Computed values

[MACE-MPA-0 (machine-learned potential)] TaCoNi (Cmcm): average volume per atom = 13.1 Å^3/atom
[rSCAN] Rb2SBr4 (I4/mmm): hole effective mass mh* harmonically averaged over directions = 6.559 m0
[DFT (PBEsol)] Mg2SnZnO4 (P2/m): average volume per atom = 11.4 Å^3/atom
[r2SCAN meta-GGA] Y3Ru2Zn4 (C2/m), +2% (001) biaxial strain: distance from Y to its farthest first-shell neighbor = 3.848 Å, out-of-plane strain normal to (001) = -2.043 %
[DFT (PBEsol)] YPd5Te (P4/mmm): average volume per atom = 17.8 Å^3/atom
[HSE06+D3(BJ)] BiSe2 (R-3m): E_form = -0.12 eV/atom
[GW (G₀W₀@r²SCAN)] C12H10I2ZnN2O4 (P-1): calculated energy gap = 3.89 eV
[PET-MAD-S 1.6 (machine-learned potential)] rock-salt TiC (Fm-3m): E_form = -1.05 eV/atom [experimental value: formation enthalpy -186 kJ/mol (298 K, calorimetry)]
[PET-MAD-S 1.6 (machine-learned potential)] Hf2MoSiC4 (P3m1), P3m1 ordering, 40% unlike pairs: average volume per atom = 13.7 Å^3/atom
[HSE06+D3] C10H10Au2Cl2N2Se2 (P-1) (remark: doubtful): electron band mass = 4.52 m0
[GAM] PtPdNiSi3 (Pm): density of electronic states g(E) within roughly 0.4 eV on either side of the Fermi level = 0.297 states/eV per atom
[RPA@r²SCAN] CSe2 (Cmce): relative total energy (P42/mnm phase taken as zero) = -36.49 meV/atom
[HSE06+D3] C10H4O2Se4 (P-1): calculated minimum direct energy gap = 1.606 eV, hole effective mass mh* harmonically averaged over directions = 2.700 m0
[MACE-MPA-0 (machine-learned potential)] In6GaBi (P4/mmm) (remark: without LO-TO splitting): ω_max(Γ) = 104 cm^-1
[r2SCAN meta-GGA] CaMgPH (P6_3mc): electron band mass = 0.56 m0
[rMS-RPBEl] K2CaBr4 (I4/mmm): hole effective mass mh* harmonically averaged over directions = 2.406 m0
[AM05] Ta2Cr3Ru (R-3m): density of electronic states g(E) within roughly 0.2 eV on either side of the Fermi level = 1.466 states/eV per atom
[DFT (PBEsol)] GeSn11 (P31m), +1.5% shear strain between [0001] and [1-100]: density of electronic states g(E) within roughly 0.4 eV on either side of the Fermi level = 0.099 states/eV per atom, strain energy per atom = 0.441 meV/atom, σ_shear = 0.279 GPa
[r2SCAN meta-GGA] VCo3 (P6_3/mmc), +1.5% (0001) biaxial strain: average volume per atom = 10.7 Å^3/atom [experimental value: unstrained VCo3 (P6/mmm): volume 11.21 Å³/atom (diffraction)]
[PET-MAD-S 1.6+D3(BJ) (machine-learned potential)] K2CuAuC4 (P4/mmm): average volume per atom = 22.4 Å^3/atom
[DFT (PBEsol)] ordered Ga0.375Al0.625As (Cm), +0.75% [001] uniaxial strain: strain energy per atom = 0.409 meV/atom, σ (uniaxial, tension positive) = 0.807 GPa
[HSE06 hybrid DFT] SrTiH4 (R-3m), at 6 GPa: frequency of the lowest Γ-point optical mode (negative values denote imaginary frequencies) = 137.2 cm^-1
[DFT (PBEsol)] WFePt6 (P4/mmm): longitudinal sound speed in the polycrystalline material = 4.635 km/s, speed of sound (shear waves, polycrystal) = 2.357 km/s, Debye temperature from elastic constants = 321.0 K
[TM] HfTi2Te6 (P-31m), +2.4% (0001) biaxial strain, out-of-plane dimension fixed (remark: doubtful: the average over energy may be far from the value at the Fermi level itself, and can even change the other way): density of electronic states g(E) within roughly 0.2 eV on either side of the Fermi level = 0.463 states/eV per atom